Simulation summary

crystal & symmetry & case & theory & result & measured \\
\hline
trigonal Ag2Al3 & P-3m1, No. 164 & - & r²SCAN & atomic volume 17.6 Å^3/atom & - \\
orthorhombic CGeSi4 & Imm2, No. 44 & uniaxial strain ∥ [001]: +2%, transverse dimensions constant & GFN1-xTB (tight binding) & N(E) within ~0.2 eV of EF 0.043 states/eV per atom; strain-induced change in total energy 3.589 meV per atom; uniaxial stress (tension positive) 2.990 GPa & - \\
CsCl-type CoTi & - & - & GGA-PBEsol & bulk modulus B 180 GPa & bulk modulus = 154 GPa \\
cubic TaZn2 & Fd-3m, No. 227 & - & r²SCAN & N(E) within ~0.2 eV of EF 0.363 states/eV per atom & - \\
SnReS2Se2 & P3m1 & - & r2SCAN+rVV10 & atomic volume 21.7 Å^3/atom & - \\
orthorhombic S10Ta3V & Amm2, No. 38 & - & PET-MAD-S 1.6 (machine-learned potential) & frequency of the lowest Γ-point optical mode (negative values denote imaginary frequencies) -62.40 cm⁻¹ & - \\
orthorhombic B3CoNi2 & Amm2, No. 38 & - & GGA-PBE & atomic volume 8.0 Å^3/atom & - \\
trigonal Au2GeInLa2 & P3m1, No. 156 & - & GGA-PBE & N(E) within ~0.2 eV of EF 0.661 states/eV per atom & - \\